First-principles data

## L10 NiPt
DFT (r2SCAN) results
calculated band gap Eg: 0.00 eV
experimental value: Pt0.5Ni0.5 (alloy, disordered fcc, Fm-3m): band gap = 0 eV (a metal, no gap)

## rhombohedral Al4C3
r2SCAN+rVV10 results
calculated band gap Eg: 1.68 eV
experimental value: band gap = 2.3 eV (single crystal, optical absorption)